Task: estimate the r²SCAN result for AsFeSSb in P4/nmm, #129.
Answer: N(E) within ~0.2 eV of E$_F$ 0.403 states/eV per atom, spin polarization near the Fermi level -2.22 % and max. atomic spin moment m$_s$ 2.585 Bohr magnetons

Q: What does revPBE give for ordered CuTe$_{0.5}$Se$_{0.5}$ in P-6m2, #187 (-3% (0001) biaxial strain, out-of-plane dimension fixed)?
A: The N(E) within ~0.2 eV of E$_F$ is 0.576 states/eV per atom, the E$_{strain}$ is 20.04 meV per atom and the mean in-plane normal stress in the tension-positive convention is -5.808 GPa.

Q: What does PBEsol give for Ba$_2$CuSe$_6$Te in I4/m, #87 (P = 1 GPa)?
A: The N(E) within ~0.2 eV of E$_F$ is 0.243 states/eV per atom.

Task: estimate the RPBE result for rock-salt vanadium(II) oxide in Fm-3m, #225 (remark: not the ground state).
Answer: N(E) within ~0.2 eV of E$_F$ 0.972 states/eV per atom, average band velocity magnitude at E$_F$ 2.146 10⁵ m/s, spin polarization near the Fermi level 72.30 % and max. atomic spin moment m$_s$ 2.019 Bohr magnetons

Task: estimate the LDA result for zirconium palladium aluminum chloride (Zr2Pd3AlCl2) in I-4m2 (under an applied pressure of 1 GPa).
Answer: N(E) within ~0.2 eV of E$_F$ 0.554 states/eV per atom

Q: What does LDA give for Cd$_3$Ni$_3$Se$_4$ in Pm, #6?
A: The N(E) within ~0.2 eV of E$_F$ is 0.504 states/eV per atom.

Task: estimate the PBE+D3(BJ) result for CuIn$_2$ in P4/mmm, #123 (P = 20 GPa).
Answer: N(E) within ~0.2 eV of E$_F$ 0.292 states/eV per atom and H − H(Fm-3m) 128.6 meV per atom

Q: What does PBEsol give for rock-salt chromium mononitride in Fm-3m, #225 (remark: not the ground state)?
A: The N(E) within ~0.2 eV of E$_F$ is 1.162 states/eV per atom, the average band velocity magnitude at E$_F$ is 2.500 10⁵ m/s, the spin polarization near the Fermi level is 55.76 %, the VRH shear modulus G is 97.51 GPa, the isotropic Young's modulus in the Voigt–Reuss–Hill (VRH) scheme is 251.8 GPa and the stiffness matrix element C11 is 432.3 GPa.
In experiments on it, the Young's modulus is 400 GPa (298 K). In experiments on CrN (Fm-3m), the C11 is 540 GPa (film, X-ray diffraction strain analysis of a polycrystalline coating).

Task: estimate the PBEsol result for CCrHfN in P3m1, #156.
Answer: N(E) within ~0.2 eV of E$_F$ 0.404 states/eV per atom and average band velocity magnitude at E$_F$ 3.118 10⁵ m/s

Task: estimate the r²SCAN+rVV10 result for ordered Zr$_{0.2}$Ti$_{0.8}$N in Immm, #71 (P = 1.5 GPa).
Answer: N(E) within ~0.2 eV of E$_F$ 0.384 states/eV per atom

Q: What does RPBE give for B2 GaNi in Pm-3m, #221?
A: The N(E) within ~0.2 eV of E$_F$ is 0.426 states/eV per atom and the average band velocity magnitude at E$_F$ is 7.012 10⁵ m/s.

Task: estimate the PBE+D3(BJ) result for AsBi$_2$In$_2$Ti in P-6m2, #187 (remark: not the ground state).
Answer: N(E) within ~0.2 eV of E$_F$ 0.589 states/eV per atom, spin polarization near the Fermi level 80.94 % and max. atomic spin moment m$_s$ 1.046 Bohr magnetons

Q: What does PBE give for CdZn3 in Pmm2?
A: The N(E) within ~0.2 eV of E$_F$ is 0.268 states/eV per atom and the average band velocity magnitude at E$_F$ is 11.06 10⁵ m/s.

Task: estimate the PBE result for TiCoPtRu in Pmmm.
Answer: N(E) within ~0.2 eV of E$_F$ 1.022 states/eV per atom and average band velocity magnitude at E$_F$ 3.313 10⁵ m/s

Task: estimate the RPBE result for FeRuV$_2$ in P4/mmm, #123 (+0.8% biaxial strain parallel to (100)).
Answer: N(E) within ~0.2 eV of E$_F$ 1.156 states/eV per atom, spin polarization near the Fermi level 25.91 %, max. atomic spin moment m$_s$ 1.887 Bohr magnetons, E$_{strain}$ 1.769 meV per atom and mean in-plane normal stress in the tension-positive convention 2.425 GPa

Task: estimate the LDA result for ordered AgGaSe$_{1.5}$Te$_{0.5}$ in P3m1, #156 (constrained to the In$_2$Ga$_2$Se$_3$Te lattice).
Answer: N(E) within ~0.2 eV of E$_F$ 0.725 states/eV per atom

Q: What does PBEsol give for Ag$_3$Ni$_3$Sn$_2$ in Pm, #6?
A: The N(E) within ~0.2 eV of E$_F$ is 0.515 states/eV per atom.

Q: What does PBE give for H$_6$MgZr in R-3m, #166 (constrained to the CdZrH$_6$ lattice) (remark: doubtful)?
A: The N(E) within ~0.2 eV of E$_F$ is 0.045 states/eV per atom.

Task: estimate the PBE result for TiW$_4$ in I4/m, #87.
Answer: N(E) within ~0.2 eV of E$_F$ 0.575 states/eV per atom, direction-averaged ω$_p$ 5.838 eV, intraband plasma energy for polarisation parallel to the basal plane 5.632 eV, ω$_p$ ∥ c 6.229 eV, ρ × λ (directional average) 9.281 10⁻¹⁶ Ω m² and (ρλ)_ab 10.26 10⁻¹⁶ Ω m²

Q: What does PBE give for MoTaTiW in Pmmn, #59 (+1.5% strain applied along the [100] axis)?
A: The N(E) within ~0.2 eV of E$_F$ is 0.995 states/eV per atom.

Q: What does PBEsol give for TiWCu2 in P4mm?
A: The N(E) within ~0.2 eV of E$_F$ is 1.089 states/eV per atom and the average band velocity magnitude at E$_F$ is 2.276 10⁵ m/s.

Q: What does WC give for ordered Zr$_{0.5}$Hf$_{0.5}$GeSi in C2, #5?
A: The N(E) within ~0.2 eV of E$_F$ is 0.313 states/eV per atom.

Q: What does AM05 give for ZrNi4Ag in F-43m (on the lattice of ZrNi4Zn)?
A: The N(E) within ~0.2 eV of E$_F$ is 0.637 states/eV per atom.

Task: estimate the LDA result for a two-dimensional (2D) nanosheet of molybdenum(IV) sulfide.
Answer: N(E) within ~0.2 eV of E$_F$ 0.400 states/eV per atom

Task: estimate the PBEsol result for Au2Ga2S3Se in Pm.
Answer: N(E) within ~0.2 eV of E$_F$ 0.264 states/eV per atom

Q: What does PBEsol give for a two-dimensional (2D) nanosheet of titanium(IV) telluride?
A: The N(E) within ~0.2 eV of E$_F$ is 0.497 states/eV per atom and the in-plane ⟨Y$_{2D}$⟩ is 42.03 N/m.

Task: estimate the PBE result for TaGe in F-43m.
Answer: N(E) within ~0.2 eV of E$_F$ 0.837 states/eV per atom, average band velocity magnitude at E$_F$ 3.759 10⁵ m/s, stiffness matrix element C11 98.14 GPa, stiffness matrix element C12 84.59 GPa and stiffness matrix element C44 -11.44 GPa

Task: estimate the LDA result for Co$_6$NbW in P4/mmm, #123.
Answer: N(E) within ~0.2 eV of E$_F$ 0.982 states/eV per atom

Q: What does revPBE give for B1 tantalum monocarbide (+3% strain applied along the [001] axis)?
A: The N(E) within ~0.2 eV of E$_F$ is 0.335 states/eV per atom, the average band velocity magnitude at E$_F$ is 9.145 10⁵ m/s and the uniaxial stress (tension positive) is 17.45 GPa.

Task: estimate the PBEsol result for ordered In$_{0.5}$Ga$_{0.5}$Sb in Pmmn, #59.
Answer: N(E) within ~0.2 eV of E$_F$ 0.506 states/eV per atom

Q: What does vdW-DF-cx give for Ge$_2$SnV in P-4m2, #115?
A: The N(E) within ~0.2 eV of E$_F$ is 0.715 states/eV per atom, the spin polarization near the Fermi level is 88.44 % and the max. atomic spin moment m$_s$ is 1.215 Bohr magnetons.

Task: estimate the PBE result for rutile-type ruthenium oxide.
Answer: N(E) within ~0.2 eV of E$_F$ 0.577 states/eV per atom